Simulation summary

| Formula | Space group | Case | Method | Theoretical band gap [eV] | measured |
|---|---|---|---|---|---|
| NbAs | I41md | under +0.75% shear between [100] and [001] | DFT-r2SCAN | 0.00 | unstrained NbAs (I41md): band gap = 0 eV (a metal, no gap) |
| Ga2In3As3Sb2 | Imm2 | - | DFT-HSE06 | 0.20 | - |
| thortveitite-type Sc2Ge2O7 | - | - | B3LYP | 6.62 | - |
| Co5Si | P-62m | - | MVS | 0.00 | - |
| Zn4Pb3CdSe8 | P3m1 | - | DFT-HSE06 | 0.77 | - |
| Ga3AlNSb3 | Pmm2 | - | DFT-r2SCAN | 0.00 | - |
| CuTiSiP | P4/nmm | keeping the ZrCuSiP lattice | DFT-HSE06 | 0.00 | - |
| In2Zn5S8 | I-4m2 | - | DFT-PBEsol | 1.52 | In2Zn5S8 (hexagonal): band gap = 2.84 eV |